Simulation summary

Within HSE06@PBE, AuCs [Pm-3m] (+2.4% biaxial strain in the (110) plane, other dimensions held) is found to have a theoretical min. direct gap of 1.613 eV.
hexagonal close-packed Ti (at 3 GPa) was studied in r2SCAN meta-GGA (remark: doubtful), where its average Fermi velocity equals 3.068 10⁵ m/s.
Within DFT (PBEsol), AuIn2 [Fm-3m] (at 8 GPa) is found to have an electron-phonon resistivity at 300 K of 5.3 uOhm cm. As measured, AuIn2 (Fm-3m) at ambient pressure has a resistivity of 6.3 μΩ cm (273 K).
Within HSE06 hybrid DFT, rock-salt CaS [Fm-3m] (at 3 GPa) is found to have a theoretical min. direct gap of 4.395 eV. In the lab, CaS (NaCl type, Fm-3m) at ambient pressure shows a smallest direct gap of 5.34 eV (single crystal, 2 K, direct gap at X point).
Within r2SCAN meta-GGA, rock-salt SnAs [Fm-3m] is found to have a theoretical band gap of 0.00 eV.
Within DFT (PBEsol), Ga2La [P6/mmm] (on the lattice of YGa2) is found to have a density of states within about 0.2 eV of the Fermi energy of 0.647 states/eV per atom, an average Fermi velocity of 4.191 10⁵ m/s, an intraband plasma frequency ωp (isotropic average) of 4.210 eV, an in-plane Drude plasma frequency of 4.572 eV, a c-axis Drude plasma frequency of 3.370 eV and a (ρλ)_avg over directions of 14.14 10⁻¹⁶ Ω m².
RuMoCSi [P3m1] was studied in r2SCAN meta-GGA, where its product of resistivity and electron mean free path in the ab plane equals 7.492 10⁻¹⁶ Ω m² and its ρλ figure of merit for c-axis transport equals 16.89 10⁻¹⁶ Ω m².
Within DFT (PBEsol), V2ZrB6 [R-3m] is found to have an incompressibility of 271 GPa.
Within MEAM (force field), AlN (-2.25% biaxial strain in the (0001) plane, other dimensions held) is found to have a strain-induced change in total energy of 18.67 meV/atom and a direction-averaged in-plane stress σip (positive for tension) of -13.47 GPa.
ordered Mg0.5Zn0.5O [P4/mmm] (+3% shear strain between [001] and [100]) was studied in DFT (PBEsol), where its average electron effective mass equals 0.24 m_e.
Al3Ti [I4/mmm] (on the lattice of VAl3) was studied in r2SCAN meta-GGA, where its electron-phonon resistivity at 300 K equals 8.1 uOhm cm. In experiments on Al3Ti (I4/mmm), the resistivity is 20 μΩ cm (film, approximate value).
Within optB88-vdW, NiTiSb [F-43m] is found to have a cell volume per atom of 17.7 Å³ per atom. Experimentally, it has a volume of 16.87 Å³/atom (diffraction).
Al2RhRu [P4/mmm] (2 + 2 superlattice) was studied in DFT (PBEsol), where its enthalpy of formation equals -0.89 eV/atom.
Within PET-MAD-S 1.6 (machine-learned potential), MoWC [I-4m2] is found to have an enthalpy of formation of -0.02 eV/atom.
Within revPBE, TiNbCN [P3m1] (on the lattice of NbMoCN) is found to have a density of states within about 0.2 eV of the Fermi energy of 0.614 states/eV per atom and an average Fermi velocity of 3.004 10⁵ m/s.
alpha-Sn (+0.5% biaxial strain in the (001) plane) was studied in DFT (PBEsol), where its cell volume per atom equals 35.0 Å³ per atom. In experiments on unstrained Sn (Fd-3m), the volume is 34.19 Å³/atom (diffraction).